CuAu-ordered copper indium disulfide [No. 115] | DFT (LDA) (remark: without LO-TO splitting) | highest Γ-point phonon frequency: 314 cm^-1; vs experimental value: CuInS2 (I-42d): highest zone-centre phonon = 328 cm⁻¹ (infrared spectroscopy)
Pt₂Se₄Te₂Zr [No. 156] | r2SCAN+D3(BJ) | unit-cell edge length a: 3.819 angstrom | c: 16.97 angstrom | calculated density: 8.152 g/cc | ⟨d_NN⟩: 2.622 angstrom
ScHf4Cu [P4/mmm] | vdW-DF2 (remark: doubtful: it includes the strain energy of another functional's geometry) | E_f: 0.0 eV/atom
CrZnAl2 [I-4m2], on the lattice of WZnAl2 | HISS | electronic density of states near the Fermi level (within about 0.2 eV): 0.309 states/eV per atom | spin polarization ratio near the Fermi energy: -16.01 % | max. atomic spin moment m_s: 3.444 Bohr magnetons
ilmenite-type MgGeO3 [R-3], -1.5% biaxial strain in the (10-10) plane | DFT-HSE06 | lowest zone-centre optic mode frequency (negative when imaginary): 210.7 cm^-1
zinc-blende BP [F-43m], +4.5% shear strain between [001] and [110] | AM05 | energy difference ΔE with respect to the unstrained lattice: 13.75 meV per atom | shear stress: 8.457 GPa
chromium monoboride [No. 62] | DFT-r2SCAN | volume per atom: 8 Å3/atom; vs experimental value: CrB (Cmcm): volume = 8.50 Å³/atom (diffraction)
Ir₂Sn₂Zn [No. 164] | DFT-r2SCAN | E_f: -0.2 eV/atom
InN₄ScY₂ [No. 65], external pressure of 4 GPa | DD-RSH-CAM | calculated minimum direct band gap: 2.063 eV
ordered Ge₀.₅Si₀.₅C [No. 115] | DD-r2SCANH | calculated electronic band gap: 2.6 eV
HfP₂S₂Zr [No. 44], at the lattice parameters of HfZrAs₂S₂ | r2SCAN+SOC | electronic density of states near the Fermi level (within about 0.2 eV): 0.148 states/eV per atom
cinnabar-type mercury(II) selenide | DFT (LDA) | calculated electronic band gap: 0.4 eV; vs experimental value: HgSe (F-43m): band gap = 0.0 eV (zero-gap material)
Ca₄LaSe₆Y [No. 12] | DFT-r2SCAN | volume per atom: 26 Å3/atom
CaLaNi [No. 63] | r2SCAN+rVV10 | E_f: -0.2 eV/atom
CsLaO₂ [No. 166] | DFT-r2SCAN | CBM effective mass: 0.53 m0
Br₅ClK₂V₂ [No. 38] | DFT-PBEsol (remark: not the ground state) | net magnetization: 0.6 μB/atom
Al₃In₂P₄Sb [No. 160], (11-20) plane strained biaxially by +1% | DFT-PBEsol | energy difference ΔE with respect to the unstrained lattice: 2.077 meV per atom | mean in-plane stress σ_∥ (positive = tensile): 1.377 GPa
CsS₂Sc [No. 194] | DFT-PBEsol | lowest zone-centre optic mode frequency (negative when imaginary): 50.47 cm^-1
LT-zirconium(IV) molybdate, [001] axis strained uniaxially by +2% | DFT-HSE06 | calculated minimum direct band gap: 4.795 eV
Li2SrO2 [P-3m1] | DFT-r2SCAN | volume per atom: 12 Å3/atom
LaNi₂OP [No. 63] | PET-MAD-S 1.6 (machine-learned potential) (remark: without LO-TO splitting) | highest Γ-point phonon frequency: 369 cm^-1
Li₂Na₂O₄Zr [No. 12] | DFT-r2SCAN | volume per atom: 12 Å3/atom
Co₆HfNbSc₄ [No. 139] | DFT-r2SCAN | E_f: -0.3 eV/atom
BaCa₄Sn₄Sr₃ [No. 6] | DFT-PBEsol (remark: doubtful: the gap is so narrow that the bands may be inverted) | hole effective mass (harmonic mean over directions): 0.336 m0